{"formula": "rhombohedral Ga₂Te₃ (gallium(III) telluride)", "sg": "R3̄m", "xc": "AM05+SOC", "average DOS within approximately ±0.2 eV of the Fermi level [states/eV per atom]": 0.386}
{"formula": "rhombohedral Ta₄Mo₃", "sg": "R3̄m", "case": "in the V₄Mo₃ lattice", "xc": "r²SCAN+D3(BJ)+SOC", "average DOS within approximately ±0.2 eV of the Fermi level [states/eV per atom]": 0.453}
{"formula": "tetragonal Ba₂CrNbSO₅", "sg": "I4mm", "xc": "PBEsol", "remark": "not the ground state", "softest optical mode frequency at q = 0 (negative if unstable) [cm^-1]": 42.52}
{"formula": "tetragonal MoZnAl₂", "sg": "I4̄m2", "xc": "LDA+SOC", "computed energy gap [eV]": 0.00}
{"formula": "rhombohedral Ge₂Si₃C₂", "sg": "R3m", "case": "under an applied pressure of 2 GPa", "xc": "SCAN+rVV10", "average DOS within approximately ±0.4 eV of the Fermi level [states/eV per atom]": 0.133}
{"formula": "full-Heusler ScCo₂Sn", "xc": "PBEsol", "formation enthalpy [eV atom⁻¹]": -0.44}
{"formula": "monoclinic Na₂TlInBr₄", "sg": "P2/m", "xc": "HSE06", "shortest Br–X distance (X in the first shell) [Å]": 3.040, "first-shell Br bond distance (max.) [Å]": 3.342}
{"formula": "Li4CuNBrCl", "sg": "Imm2", "case": "-0.5% biaxial strain in the (010) plane", "xc": "PBEsol", "energy difference ΔE with respect to the unstrained lattice [meV/atom]": 0.299, "average in-plane normal stress (+ tensile, − compressive) [GPa]": -0.602}
{"formula": "RbAuI2", "sg": "P63/mmc", "xc": "PBEsol", "static εr": 4.0}
{"formula": "tetragonal Ta₂Ni", "sg": "I4/mmm", "xc": "LDA", "average DOS within approximately ±0.2 eV of the Fermi level [states/eV per atom]": 0.943, "average Fermi velocity [10⁵ m/s]": 3.848}
{"formula": "C38-type manganese aluminum germanide", "case": "-1% [001] uniaxial strain", "xc": "r²SCAN", "average DOS within approximately ±0.2 eV of the Fermi level [states/eV per atom]": 0.327, "spin polarisation of the electronic states near the Fermi level [%]": 45.55, "largest single-site spin moment (m_max) [μ_B]": 2.583, "energy difference ΔE with respect to the unstrained lattice [meV/atom]": 1.071, "uniaxial stress σ (positive in tension) [GPa]": -2.448, "observed": "unstrained MnAlGe (P4/nmm): ordered moment = 1.4 μB (powder, for Mn, neutron diffraction)"}
{"formula": "trigonal In₄NAs₂P", "sg": "P3m1", "xc": "SCAN+rVV10", "computed energy gap [eV]": 0.00}